{"formula": "AlB2-type TiB2", "sg": "P6/mmm", "xc": "r²SCAN", "formation energy [eV per atom]": -1.1, "measured": "formation enthalpy = -328 kJ/mol (298 K, calorimetry)"}
{"formula": "Li6CaB8O16", "sg": "P2", "xc": "r²SCAN", "formation energy [eV per atom]": -2.6}
{"formula": "CdF2", "sg": "P-3m1, no. 164", "xc": "r²SCAN+rVV10", "formation energy [eV per atom]": -2.4, "measured": "CdF2 (Fm-3m): formation enthalpy = -700 kJ/mol, or -2.42 eV/atom (298 K, thermochemical tables)"}
{"formula": "ThPt6B2", "sg": "P6/mmm, no. 191", "xc": "r²SCAN", "formation energy [eV per atom]": -0.8}
{"formula": "CuAlBr4", "sg": "P-42c, no. 112", "xc": "r²SCAN", "formation energy [eV per atom]": -1.0}
{"formula": "TlBi2CuSe4", "sg": "R3m", "xc": "r²SCAN", "formation energy [eV per atom]": -0.4}
{"formula": "antifluorite Rb2O", "xc": "r²SCAN+rVV10", "formation energy [eV per atom]": -1.1, "measured": "formation enthalpy = -339 kJ/mol (298 K)"}
{"formula": "alpha-LiFeO2-type LiInO2", "xc": "r²SCAN", "formation energy [eV per atom]": -1.9}
{"formula": "GeSi6C7", "sg": "Cmc2_1, no. 36", "xc": "r²SCAN", "formation energy [eV per atom]": -0.2}
{"formula": "Pd4PbBi2P", "sg": "Imm2, no. 44", "xc": "r²SCAN", "formation energy [eV per atom]": -0.3}
{"formula": "cubic BaBiO3", "sg": "Fm-3m", "xc": "r²SCAN", "formation energy [eV per atom]": -2.0}
{"formula": "Li2TiN2", "sg": "P-3m1", "xc": "r²SCAN", "formation energy [eV per atom]": -1.2}
{"formula": "NiRhSb2Te2", "sg": "P2_1, no. 4", "xc": "r²SCAN", "formation energy [eV per atom]": -0.4}
{"formula": "BaMgF4", "sg": "Cmc2_1, no. 36", "xc": "r²SCAN", "formation energy [eV per atom]": -4.0}
{"formula": "Gd2CuO4", "sg": "I4/mmm, no. 139", "xc": "r²SCAN", "formation energy [eV per atom]": -2.9}
{"formula": "Li2CuSn", "sg": "F-43m, no. 216", "xc": "r²SCAN", "formation energy [eV per atom]": -0.3}